Computed values

formula	symmetry	case	functional	remark	top zone-centre optical mode [1/cm]	measured
HfMoSi2C4	P3m1	-	MACE-MPA-0 (machine-learned potential)	doubtful: it relaxed to a cell whose proportions differ from the given one's by over 8%; without LO-TO splitting	729	-
HgSbP	R3m	-	PBEsol	without LO-TO splitting	288	-
CdSiF6	R-3	-	WC	without LO-TO splitting	713	-
Na2HgGeS4	I-42m	-	PET-OMAD-S+D3(BJ) (machine-learned potential)	without LO-TO splitting	398	-
intermetallic BaMg6Ag4	P-6m2	-	MACE-MPA-0 (machine-learned potential)	without LO-TO splitting	227	-
zinc gold gallium selenide Zn2AuGaSe4	I-42m	-	PET-MAD-S 1.6 (machine-learned potential)	without LO-TO splitting	243	-
intermetallic LaFe2Sn	P63/mmc	-	PBEsol	without LO-TO splitting	267	-
SnGe12C3	Pm	-	PET-OMat-S (machine-learned potential)	without LO-TO splitting	602	-
intermetallic TaAu5	P4/mmm	-	EAM (force field)	doubtful: it relaxed to a cell whose proportions differ from the given one's by over 8%; without LO-TO splitting	123	-
vanadium tungsten germanide V2WGe2	P4/mbm	-	PBEsol	without LO-TO splitting	336	-
intermetallic Fe2Co3PdNi2	Cmmm	-	PET-OMat-S (machine-learned potential)	without LO-TO splitting	268	-
SrMgYTaO6	F-43m	-	SevenNet-l3i5 (machine-learned potential)	without LO-TO splitting	847	-
BaSrRu2O6	Imm2	-	MACE-MPA-0 (machine-learned potential)	without LO-TO splitting	568	-
Ca3Fe2O5Br2	I4/mmm	-	MACE-MPA-0 (machine-learned potential)	without LO-TO splitting	677	-
manganese silver fluoride MnAgF6	R-3	-	SevenNet-l3i5 (machine-learned potential)	without LO-TO splitting	488	-
TiBiO3	Pm-3m	-	PET-OMat-S (machine-learned potential)	without LO-TO splitting	486	-
cubic CsPbCl3	Pm-3m	-3% biaxial strain in the (001) plane	PBEsol	without LO-TO splitting	192	-
vacancy-ordered double perovskite Rb2TeCl6	-	-	PBEsol	without LO-TO splitting	288	highest zone-centre phonon 300 cm⁻¹ (powder, Raman)
intermetallic TiTa4Co5	P4/mmm	-	PBEsol	without LO-TO splitting	283	-
cesium magnesium tin sulfide Cs2MgSnS4	I-42m	-	PBEsol	without LO-TO splitting	352	-
C4H12Br4FeAs	F-43m	-	SevenNet-l3i5+D3(BJ) (machine-learned potential)	without LO-TO splitting	3067	-
C20H12N4S4	C2/c	at 2 GPa	r2SCAN+D3(BJ)	without LO-TO splitting	3272	-
Ta5W3	Im-3m	-	PET-OMat-S (machine-learned potential)	without LO-TO splitting	188	-
CdSnCl6	R-3	-	PBEsol	without LO-TO splitting	304	-
intermetallic Mo2IrCo5	Amm2	-	PET-OMat-S (machine-learned potential)	without LO-TO splitting	271	-
cesium tin antimonide CsSnSb	P63mc	-	PBEsol	without LO-TO splitting	166	-
Ga4AlAs5	I-4	+1% biaxial strain in the (001) plane	PBEsol	without LO-TO splitting	341	-
TaIr3O8	R-3	-	PBEsol	without LO-TO splitting	706	-
intermetallic V7Ir	I4/mmm	-	PBEsol	without LO-TO splitting	318	-
intermetallic MnCo3	P4/mmm	-	MEAM (force field)	without LO-TO splitting	249	-
intermetallic Co2Cu3Pt3	Pm	-	PET-OMat-S (machine-learned potential)	without LO-TO splitting	231	-
AgF2H	R-3m	-1% biaxial strain in the (0001) plane	PBEsol	without LO-TO splitting	1586	-